Calculated properties

| Crystal | Space group | System | experiment | Method | Result |
|---|---|---|---|---|---|
| AuTe2Cl | Cmcm | at 1.5 GPa | AuTe2Cl (Cmcm) at ambient pressure: volume = 26.16 Å³/atom (diffraction) | PBEsol | average volume per atom 25.3 Å3/atom |
| GeSi3O8 | P2/m | +1% biaxial strain in the (010) plane | - | rigid-ion Morse (force field) | strain energy 2.135 meV atom⁻¹; mean in-plane stress (negative in compression) 3.885 GPa |
| Pd3P2S8 | P-3m1 | -1.5% uniaxial strain along [1-100] | - | GLLB-SC | electron effective mass 1.13 m0 |
| ZrTi3N4 | Pm-3m | -1% uniaxial strain along [001] | - | PBEsol | density of states within about 0.2 eV of the Fermi energy 0.410 states/eV per atom; strain energy 1.474 meV atom⁻¹; uniaxial stress (+ tensile, − compressive) -5.075 GPa |
| Gd8BiSb5 | I-4 | - | - | PBE+U | cell parameter a 9.386 Å; unit-cell parameter c 9.377 Å |
| PbCdSSe | Pmm2 | - | - | PBEsol | average volume per atom 31.3 Å3/atom |
| Ca2BiNbO6 | P4/mmm | - | - | MACE-MPA-0 (machine-learned potential) | average volume per atom 15.2 Å3/atom |
| anatase titanium dioxide | I41/amd | -1% biaxial strain in the (110) plane | unstrained TiO2 (I41/amd): volume = 11.17 Å³/atom (diffraction) | GFN1-xTB (tight binding) | average volume per atom 10.0 Å3/atom |